LiAlS<sub>2</sub> (No. 115) by r2SCAN → κ<sub>l</sub>,avg (300 K) 36.38 W m⁻¹ K⁻¹, phonon thermal conductivity κ<sub>ph</sub> in the plane normal to c at 300 K 46.27 W m⁻¹ K⁻¹, κ<sub>L</sub> along the c axis at 300 K 16.58 W m⁻¹ K⁻¹, lattice thermal conductivity (κ<sub>xx</sub> + κ<sub>yy</sub> + κ<sub>zz</sub>)/3 at 300 K with one isotope per element 37.36 W m⁻¹ K⁻¹
Y<sub>2</sub>O<sub>2</sub>Se (No. 164) by PET-OMAD-S (machine-learned potential) → κ<sub>l</sub>,avg (300 K) 14.31 W m⁻¹ K⁻¹, phonon thermal conductivity κ<sub>ph</sub> in the plane normal to c at 300 K 14.98 W m⁻¹ K⁻¹, κ<sub>L</sub> along the c axis at 300 K 12.96 W m⁻¹ K⁻¹, lattice thermal conductivity (κ<sub>xx</sub> + κ<sub>yy</sub> + κ<sub>zz</sub>)/3 at 300 K with one isotope per element 14.85 W m⁻¹ K⁻¹
diamond-cubic Ge (Fd-3m) by PBEsol → κ<sub>l</sub>,avg (300 K) 51.63 W m⁻¹ K⁻¹, lattice thermal conductivity (κ<sub>xx</sub> + κ<sub>yy</sub> + κ<sub>zz</sub>)/3 at 300 K with one isotope per element 57.31 W m⁻¹ K⁻¹; vs experiment: thermal conductivity = 60 W/(m K) (300 K, handbook value)
NaMgSb (No. 216) by r2SCAN → κ<sub>l</sub>,avg (300 K) 5.108 W m⁻¹ K⁻¹, lattice thermal conductivity (κ<sub>xx</sub> + κ<sub>yy</sub> + κ<sub>zz</sub>)/3 at 300 K with one isotope per element 5.166 W m⁻¹ K⁻¹